Computed values

Na3Ba2SrP3 (No. 189) was studied in HSEsol, where its formation energy per atom equals -0.71 eV per atom.

TlCrF3 (I4/mcm) (gap: HSE06, wavelength: 589, thickness: 500) was studied in r2SCAN+U with independent particles and HSE06's gap, at 589 nm, where its n at 589 nm (for ħω < direct Eg) equals 1.95 and its birefringence at 589 nm (if below the direct band gap) equals 0.117.

Within scattering in proportion to the density of states in r2SCAN, K2CuP (No. 63) (temperature: 300, doping: 20) is found to have a Seebeck coefficient at 300 K and an electron concentration of 10²⁰ cm⁻³ with a scattering rate proportional to the density of states of -40 uV/K and a thermopower at p = 10²⁰ cm⁻³ and T = 300 K with a scattering rate proportional to the density of states of 148 uV/K.

Within PBE0, LiLuO2 (P3m1) is found to have a formation energy per atom of -2.99 eV per atom.

Within DFT-r2SCAN, GdRuAl4Ge2 (R-3m) is found to have a crystallographic density Dx of 5.52 g/cm3, an E_compound − E_competing phases of 72 meV atom⁻¹, an E_coh of 4.57 eV per atom and a N(EF) of 0.17 per eV per atom.

Within DFT-r2SCAN, Ba3Lu4O9 (No. 155) is found to have a magnetic moment of 0.00 μB per atom.

Within r2SCAN+rVV10, CsBO2 (No. 36) is found to have a cell volume per atom of 17.8 A^3/atom. When CsBO2 (R-3c) is measured, the volume is 18.71 Å³/atom (diffraction).

Within r2SCAN+rVV10, Cs2Zn(SeO3)2 (R-3m) is found to have a formation energy per atom of -1.47 eV per atom.

TaVCo2As2 (No. 31) was studied in DFT-r2SCAN, where its cell volume per atom equals 13.3 A^3/atom.

SrGa2Te4 (No. 97) was studied in DFT-r2SCAN, where its formation energy per atom equals -0.88 eV per atom.

Li3ZnAlS4 (No. 33) was studied in r2SCANh, where its magnetic moment equals 0.00 μB per atom.

Na2ZnSiTe4 (No. 125) was studied in HSEsol, where its magnetic moment equals 0.00 μB per atom.